Simulation summary

Ni2AgCuIn2 in P-6m2
functional: PBEsol
average volume per atom: 15.1 Å³ per atom

MnNiGa in P6_3/mmc
functional: LDA
average volume per atom: 11.6 Å³ per atom

IrSeF in P3m1
functional: r²SCAN+D3(BJ)
average volume per atom: 16.5 Å³ per atom

ZrSnSe2S2 in P-4, under an applied pressure of 6 GPa
functional: rSCAN
average volume per atom: 24.9 Å³ per atom

CBr3F in Pnma, under an applied pressure of 6 GPa
functional: PET-MAD-S 1.6+D3(BJ) (machine-learned potential)
average volume per atom: 19.9 Å³ per atom

MgSnBi2 in P4/mmm
functional: optB88-vdW
average volume per atom: 29.6 Å³ per atom

Pb2SnSTe2 in I4/mmm, under an applied pressure of 1.5 GPa
functional: HSE06
average volume per atom: 30.6 Å³ per atom

Sc2GeO4 in R-3m
functional: r²SCAN
average volume per atom: 13.2 Å³ per atom

TaCo3 in R-3m
functional: PBEsol
average volume per atom: 11.5 Å³ per atom
lab value: volume = 12.21 Å³/atom (diffraction)

Sc3ZrIn2C2 in P-3m1
functional: PBEsol
average volume per atom: 18.0 Å³ per atom

IrCu in Pm-3m
functional: optB88-vdW
average volume per atom: 13.4 Å³ per atom

Ti3Ir2Cu in P-3m1
functional: r²SCAN
average volume per atom: 14.7 Å³ per atom

SrPdCl6 in R-3m
functional: r²SCAN
average volume per atom: 27.0 Å³ per atom

C2H6Cd in P2_1/c
functional: HSE06+D3(BJ)
average volume per atom: 10.4 Å³ per atom
lab value: volume = 11.16 Å³/atom (150 K, diffraction)

Ba4TiSn2RuO12 in R-3m
functional: r²SCAN
average volume per atom: 14.3 Å³ per atom

C8H20AuF6N4P in C2/m, at 3 GPa
functional: HSE06+D3
average volume per atom: 8.1 Å³ per atom
lab value: C8H20AuF6N4P (C2/m) at ambient pressure: volume = 9.40 Å³/atom (90 K, diffraction)

GeTeF6 in R-3
functional: LDA
average volume per atom: 19.1 Å³ per atom

Lu5CSe4 in I4/m
functional: PBEsol
average volume per atom: 20.2 Å³ per atom

BaNiIrSi2 in I-4m2
functional: LDA
remark: doubtful: it relaxed to a cell whose proportions differ from the given one's by over 8%
average volume per atom: 18.8 Å³ per atom

HgWO4 in Cmcm
functional: r²SCAN
average volume per atom: 13.6 Å³ per atom
lab value: HgWO4 (C2/c): volume = 13.47 Å³/atom (295 K, diffraction)

RuNi2AgCu4 in R-3m
functional: r²SCAN
average volume per atom: 12.3 Å³ per atom

Si3Sb4 in P-43m
functional: r²SCAN
average volume per atom: 28.1 Å³ per atom

ZrTiC in R3m
functional: PBEsol
average volume per atom: 15.0 Å³ per atom

HgB2C8N8 in P-3m1
functional: r²SCAN+D3(BJ)
average volume per atom: 16.3 Å³ per atom